DFT (PBE) predicts that Ba2PbHfO6 (Fm-3m) has a calculated widest band gap in the vicinity of the Fermi level of 2.351 eV and a calculated energy separation between the highest filled and lowest empty states of 2.351 eV.

DFT (PBE) gives a Sb_S center in silver sulfide (Cmcm, orthorhombic) (substitution level 1/8) a calculated widest band gap in the vicinity of the Fermi level of 0.411 eV and a calculated energy separation between the highest filled and lowest empty states of 0.000 eV. Experiment gives undoped Ag2S (P21/c) a band gap of 1.1 eV (approximate value).

DFT (r2SCAN) predicts that a neutral V_O center in zinc aluminate spinel (supercell of 28 atoms) has a calculated widest band gap in the vicinity of the Fermi level of 3.093 eV and a calculated energy separation between the highest filled and lowest empty states of 3.093 eV.

DFT (PBE) predicts that LuSi2TaO8 (I-4, tetragonal) has a calculated widest band gap in the vicinity of the Fermi level of 3.402 eV and a calculated energy separation between the highest filled and lowest empty states of 3.402 eV.

DFT (r2SCAN) gives a neutral F_i center in ordered Sn0.2Si0.8C (P3m1, trigonal) (supercell of 30 atoms) a calculated widest band gap in the vicinity of the Fermi level of 1.565 eV and a calculated energy separation between the highest filled and lowest empty states of 0.000 eV.

DFT (PBE) gives a neutral V_Zn center in ordered Zn0.5Cd0.5Se (R3m, rhombohedral) (supercell of 28 atoms) a calculated widest band gap in the vicinity of the Fermi level of 1.019 eV and a calculated energy separation between the highest filled and lowest empty states of 0.000 eV. As measured, undoped Zn0.5Cd0.5Se (alloy, F-43m) has a band gap of 2.1 eV (experimental value quoted from Adachi's 2009 compilation).

r2SCAN+D3(BJ)-ATM predicts that Sr substituting for K in KPd2O3 (R-3m) (1 in 8) has a calculated widest band gap in the vicinity of the Fermi level of 0.231 eV.

r2SCAN+D3(BJ) predicts that a Se_As center in B3PAs2 (Imm2, orthorhombic) (substitution level 1/10) has a calculated widest band gap in the vicinity of the Fermi level of 1.261 eV and a calculated energy separation between the highest filled and lowest empty states of 0.000 eV.

DFT (LDA) gives an As_Te center (next to 3 Ge and 3 Sb) in a sheet of GeYSbTe4 (substitution level 1/16) (remark: doubtful) a calculated widest band gap in the vicinity of the Fermi level of 0.674 eV.

HSE06@PBE predicts that a neutral V_O center (site 1 of 4) in ordered Mg0.25Zn0.75O (Pm, monoclinic) (supercell of 32 atoms) has a calculated widest band gap in the vicinity of the Fermi level of 3.255 eV and a calculated energy separation between the highest filled and lowest empty states of 3.255 eV. In experiments on Mg0.25Zn0.75O (alloy, P63mc), the band gap is 3.83 eV (film, optical absorption).

PBE0@PBE gives a neutral Se_i center in Zn6S2Se3Te (Pm, monoclinic) (supercell of 24 atoms) a calculated widest band gap in the vicinity of the Fermi level of 2.561 eV and a calculated energy separation between the highest filled and lowest empty states of 2.561 eV.

revPBE+D3(BJ) gives Ga4AlPAs4 (Cm, monoclinic) a calculated widest band gap in the vicinity of the Fermi level of 1.107 eV and a calculated energy separation between the highest filled and lowest empty states of 1.107 eV.

HSE06@PBE predicts that HfSSe (Pm) has a calculated widest band gap in the vicinity of the Fermi level of 1.100 eV and a calculated energy separation between the highest filled and lowest empty states of 1.100 eV.

HSE06@PBE predicts that tungsten sulfoselenide (P3m1, trigonal) has a calculated widest band gap in the vicinity of the Fermi level of 1.303 eV and a calculated energy separation between the highest filled and lowest empty states of 1.303 eV. In experiments on WSeS (R3m), the optical gap is 1.84 eV (film, 1 layer, photoluminescence band centre).

DFT (PBEsol) predicts that an As_S center in magnesium indium sulfide (I4_1/amd, tetragonal) (substitution level 1/16) has a calculated widest band gap in the vicinity of the Fermi level of 0.941 eV and a calculated energy separation between the highest filled and lowest empty states of 0.000 eV.

PBE0@PBE gives rock-salt rubidium fluoride (Fm-3m, cubic) a calculated widest band gap in the vicinity of the Fermi level of 8.562 eV and a calculated energy separation between the highest filled and lowest empty states of 8.562 eV. Measurements on it find a band gap of 10.3 eV (NaCl structure).